Within DFT (PBEsol), RbSO2F (P21/m) (-1% biaxial strain in the (001) plane) (remark: doubtful) is found to have a harmonic average of the effective mass of holes over crystal directions of 3.735 m_e. Within r2SCAN meta-GGA, Ca2LaCP (P4mm) (-1.5% biaxial strain in the (001) plane) is found to have a unit-cell parameter a of 4.546 Å, a cell length c of 6.111 Å, a density of 3.446 g cm⁻³, an average nearest-neighbor distance of 2.477 Å, a shortest La nearest-neighbour distance of 2.246 Å and a first-shell La bond distance (max.) of 2.246 Å. W2TeO9 (Cmmm) (+1.5% shear strain between [100] and [001]) was studied in DFT-LDA, where its theoretical lowest direct band-gap energy E_dir equals 1.275 eV. When FeCO3 (R-3c) is measured, the ordered moment is 5 μB (calcite type, for Fe, neutron diffraction). calcite-type FeCO3 was studied in revTPSS, where its mean density of states in a window of roughly ±0.2 eV centred on EF equals 0.806 states/eV per atom, its degree of spin polarisation around EF equals -100 % and its maximum site-projected spin moment equals 3.600 μ_B. In experiments on LiMgN (Pnma), a = 7.159, b = 3.507, c = 5.014 Å (powder, on the paper's own axes). In experiments on unstrained LiMgN (antifluorite type), the density is 2.41 g/cm³. LiMgN (Pnma) (-3% biaxial strain in the (100) plane) was studied in DFT (PBEsol), where its unit-cell parameter a equals 7.270 Å, its unit cell dimension b equals 3.376 Å, its cell length c equals 4.840 Å, its density equals 2.531 g cm⁻³, its average nearest-neighbor distance equals 2.054 Å and its shortest Mg nearest-neighbour distance equals 2.085 Å. trigonal GeSb4Te7 was studied in rVV10 (remark: without LO-TO splitting), where its highest optical phonon frequency at Γ equals 159 1/cm. Within GFN1-xTB (tight binding), W2Mo2S7Se (Pm) is found to have a volume per atom of 17.4 A^3/atom. LuAlO3 (R-3c) was studied in DFT (PBEsol), where its volume per atom equals 9.9 A^3/atom. ZrS2 (P42/nmc) was studied in PBE+D2, where its theoretical lowest direct band-gap energy E_dir equals 0.871 eV. When unstrained Si3N4 (P63/m) is measured, the volume is 10.40 Å³/atom (295 K, diffraction). Within DFT (PBE), beta-Si3N4 (-1% biaxial strain in the (10-10) plane) is found to have a volume per atom of 10.6 A^3/atom. Within DFT (PBEsol), ordered CuIn0.5Ga0.5Se2 (I-4) (+3% shear strain between [001] and [100]) is found to have an average nearest-neighbor distance of 2.423 Å, a shortest Ga nearest-neighbour distance of 2.446 Å and a first-shell Ga bond distance (max.) of 2.462 Å. Gd2AgGe3 (Fmmm) was studied in PBE+U, where its net spin moment equals 0.00 μB per atom. A two-dimensional (2D) nanosheet of HfSSe (+1.6% biaxial strain in its plane) was studied in DFT (PBEsol), where its EA equals 5.16 eV. Experiment gives unstrained BaTiO3 (Pm-3m) a volume of 12.86 Å³/atom (diffraction). cubic BaTiO3 (+0.8% biaxial strain in the (001) plane) was studied in PET-OMat-S (machine-learned potential), where its volume per atom equals 13.3 A^3/atom. Within PET-OMat-S (machine-learned potential), ordered RuGe0.25Si0.75 (R3) (-2.4% uniaxial strain along [0001]) is found to have a volume per atom of 13.4 A^3/atom. Within DFT (PBE), Rb3InO2 (R-3c) is found to have a heat of formation of -0.79 eV per atom. Measurements on Ge2Sb2Te5 (P-3m1) find an optical gap of 0.5 eV (hexagonal). Within TASK, trigonal Ge2Sb2Te5 is found to have a theoretical E_gap of 0.28 eV. CuCd (Pm-3m) was studied in optB88-vdW, where its mean density of states in a window of roughly ±0.2 eV centred on EF equals 0.265 states/eV per atom and its average vF equals 14.18 10⁵ m/s. In experiments on unstrained AlAs (zinc blende, F-43m), the highest zone-centre phonon is 363 cm⁻¹ (Raman). Within LAK, wurtzite AlAs (on the lattice of GaAs) (remark: without LO-TO splitting) is found to have a highest optical phonon frequency at Γ of 361 1/cm. VSnS4 (P-3m1) (-2% uniaxial strain along [1-100]) was studied in PBE+D3(BJ), where its volume per atom equals 19.4 A^3/atom. Within AM05, IrPtCo2Cu2 (P3m1) is found to have a net spin moment of 0.65 μB per atom. SnGeSiN4 (Pm) was studied in PBE+D3(BJ), where its theoretical E_gap equals 1.51 eV. Experiment gives MoSSe (Janus 1H monolayer, P3m1) an optical gap of 1.75 eV (monolayer, 77 K, photoluminescence). MoSSe (P-6m2) was studied in GFN1-xTB (tight binding) (remark: doubtful: it relaxed to a cell whose proportions differ from the given one's by over 8%), where its theoretical E_gap equals 0.52 eV. Measurements on Se (P3221) at ambient pressure find a volume of 27.10 Å³/atom (diffraction). Within DFT-LDA, trigonal Se (at 2 GPa) (remark: doubtful: it relaxed to a cell whose proportions differ from the given one's by over 8%) is found to have a volume per atom of 22.0 A^3/atom. ordered Sn0.5Ge2.5N4 (R-3m) (+2% uniaxial strain along [1-100], other dimensions held) was studied in DFT (PBE), where its average nearest-neighbor distance equals 1.977 Å, its shortest Ge nearest-neighbour distance equals 1.923 Å and its first-shell Ge bond distance (max.) equals 2.081 Å. Within DFT (PBEsol), ordered Sn0.5Si0.5O2 (Cmmm) (+2.4% biaxial strain in the (001) plane) is found to have a volume per atom of 10.3 A^3/atom. In the lab, unstrained CuNbO3 (monoclinic, C2/m) shows a band gap of 2.0 eV. CuNbO3 (R-3c) (+2% biaxial strain in the (0001) plane) was studied in HSE06 hybrid DFT, where its theoretical E_gap equals 1.36 eV. AgAuCuSn (P3m1) was studied in PET-MAD-S 1.6 (machine-learned potential), where its C44 equals 3.86 GPa, its Voigt-Reuss-Hill Poisson ratio ν_VRH equals 0.482, its longitudinal sound velocity vl (polycrystalline) equals 3.008 km/s, its vt (polycrystal) equals 0.557 km/s and its Debye temperature from elastic wave velocities equals 72.30 K. Within DFT (PBEsol), SrEu (Cmmm) is found to have an incompressibility of 14 GPa. ordered ScIn0.5Al0.5O3 (R3) was studied in DFT (PBE), where its unit-cell parameter a equals 5.278 Å, its cell length c equals 14.15 Å, its density equals 4.780 g cm⁻³ and its average nearest-neighbor distance equals 1.997 Å. A two-dimensional (2D) nanosheet of CrI3 was studied in SCAN, where its net spin moment equals 0.75 μB per atom. CsTe2O6 (R-3m) was studied in DFT (PBE), where its G_VRH equals 65.86 GPa, its Young's modulus (Voigt–Reuss–Hill average) equals 162.0 GPa, its C11 equals 194.8 GPa, its C12 equals 51.95 GPa, its C13 equals 55.94 GPa and its C33 equals 182.3 GPa.